Fr3HBrCl (space group C2/m) by r2SCAN meta-GGA -> mean electronic relative permittivity 2.642, long-wavelength refractive index (mean over directions) 1.625
ordered In0.4Al0.6As (space group I-4m2), external pressure of 2 GPa by HSE06 hybrid DFT (remark: without LO-TO splitting) -> highest zone-center phonon 388 cm-1
InGa2 (space group I4/mmm), at the lattice parameters of InSn2 by HSE06 hybrid DFT -> calculated band gap 0.0 eV
K2Ca2PAs (space group P4mm) by DFT-LDA -> hole mass (harmonic mean over directions) 1.001 m_e
Pt5GaP (space group P4/mmm), -1.5% strain applied along the [110] axis by rMS-RPBEl -> volume 15 Å³/atom
Ge3Si2C (space group I-4m2), external pressure of 2.5 GPa by r2SCAN meta-GGA -> calculated band gap 0.0 eV
MoVSe4 (space group P-6m2), on the lattice of MoVS4 by HISS -> magnetic moment 0.2 μB/atom
YCo2Zn (space group R3m) by DFT (PBEsol) -> lattice constant a 3.980 Å, lattice constant c 14.29 Å, density 6.915 g/cm³, mean distance to the nearest neighbour 2.478 Å
LiIrO2 (space group P-3m1) by DFT-LDA -> electron effective mass 0.75 m_e
In5As4Sb (space group I-4m2), +1.6% uniaxial strain along [001] by r2SCAN meta-GGA -> mean transverse strain -0.552 %
KTaAs2 (space group I-42d), (001)-plane biaxial strain: +1.6%, cell clamped out of plane by r2SCAN meta-GGA (remark: without LO-TO splitting) -> highest zone-center phonon 298 cm-1
Al5N2P3 (space group R3m), -2.4% strain along the [11-20] axis, no transverse cell relaxation by DFT (PBEsol) (remark: without LO-TO splitting) -> highest zone-center phonon 700 cm-1
LaMg2Cu2 (space group I4/mmm) by HSE06 hybrid DFT -> formation energy -0.1 eV/atom
Cs2AgBr (space group R3m), at the lattice parameters of Cs2AgCl by B3PW91 -> calculated smallest direct gap 2.849 eV
CrNi5 (space group F-43m) by DFT (PBEsol) (remark: not the ground state) -> formation energy 0.2 eV/atom
Ba2P (space group I4/mmm) by r2SCAN meta-GGA -> bulk modulus 29 GPa
hexagonal gadolinium(III) oxide, strained +1.12% in shear between [1-100] and [0001] by PBEsol+SOC -> magnetic moment 2.8 μB/atom
AuBe (space group P2_13) by r2SCAN+SOC -> volume 13 Å³/atom [measured: volume 12.71 Å³/atom (diffraction)]
Rb4SeSO6 (space group P3m1) by r2SCAN meta-GGA -> calculated band gap 4.6 eV
FrCsAt2 (space group P4/mmm), (001)-plane biaxial strain: +1.6%, cell clamped out of plane by SCAN0 -> calculated band gap 4.4 eV
TaPt (space group Cmcm) by HSE12s -> density of states within about 0.2 eV of the Fermi level 0.562 states/eV per atom, mean Fermi velocity 4.208 10⁵ m/s
Sn2GeSTe2 (space group P3m1) by GLLB-SC -> calculated band gap 0.6 eV
ordered Zn0.5Cd0.5At2 (space group P222_1), (2,2) superlattice by DFT (PBEsol) -> hole mass (harmonic mean over directions) 0.396 m_e, shear modulus (Hill average) 5.56 GPa, Young's modulus (Hill average) 14.01 GPa, Poisson's ratio (Hill average) 0.261, longitudinal speed of sound in a polycrystal 1.584 km/s, transverse speed of sound in a polycrystal 0.900 km/s
In3YSb2Te6 (space group Cm) by r2SCAN meta-GGA -> lowest optical phonon at the zone centre (negative if imaginary) 41.40 cm⁻¹